Simulation summary

FeCo in Amm2, #38, (100) biaxial strain, ε = +2.4% by EAM (force field) → volume 11.7 Å3/atom; vs experimental value: unstrained FeCo (Pm-3m): volume 11.66 Å³/atom (diffraction)